Calculated properties

rock-salt SrSe (Fm-3m)
functional: PBE
a-axis lattice constant: 6.296 Å
experiment: a = 6.232 Å (NaCl type)

hydroxyl topaz (Al₂H₂O₆Si) (Pnma)
functional: r²SCAN+D4
E_f: -2.65 eV/atom

karrooite (magnesium dititanate) (Cmcm)
functional: r2SCAN
V/N: 11.3 Å3/atom
experiment: volume 11.37 Å³/atom (diffraction)

tetragonal spinel lithium zinc niobate
functional: r2SCAN
remark: of the electrons alone, at long wavelengths
RI: 2.05
optical birefringence: 0.0447

spinel manganese thiochromite (Fd-3m)
functional: HSE06+D3
remark: D3 may have made this false
calculated band gap: 1.91 eV

perovskite potassium copper fluoride (I4/mcm)
functional: r²SCANh
E_f: -2.46 eV/atom

fluorite-type strontium chloride
functional: PBEsol
remark: without LO-TO splitting
maximum zone-center phonon frequency (no LO-TO splitting): 180 1/cm

spinel cadmium chromite
functional: HSEsol
V/N: 11.1 Å3/atom
experiment: volume 11.34 Å³/atom (diffraction)

trirutile zinc tantalate
functional: r²SCAN0
E_f: -2.84 eV/atom

phenakite-type lithium molybdate
functional: r²SCANh
V/N: 13.3 Å3/atom
experiment: volume 13.49 Å³/atom (150 K, diffraction)

rutile-type chromium dioxide
functional: revTPSS
V/N: 9.5 Å3/atom
experiment: volume 9.50 Å³/atom (diffraction)

tetragonal barium titanate (P4mm)
functional: HSE06+D3
E_f: -3.35 eV/atom
experiment: formation enthalpy -3.4405 eV/atom (298 K)

rutile titanium dioxide
functional: r2SCAN
E_f: -3.33 eV/atom
experiment: formation enthalpy -218 kcal/mol (rutile, 298 K)

γ-nickel orthosilicate
functional: vdW-DF2
remark: in its own antiferromagnetic order
net magnetization: 0.00 Bohr magnetons per atom

RhGe (Pnma)
functional: HSE06
a-axis lattice constant: 5.665 Å
lattice constant b: 3.239 Å
unit-cell parameter c: 6.462 Å
experiment: a = 5.7, b = 3.25, c = 6.48 Å (diffraction, on the paper's own axes)

tetragonal Br₅CsPb₂ (I4/mcm)
functional: SCAN
compression modulus: 16 GPa
experiment: bulk modulus 11.5 GPa (tetragonal layered, high-pressure diffraction)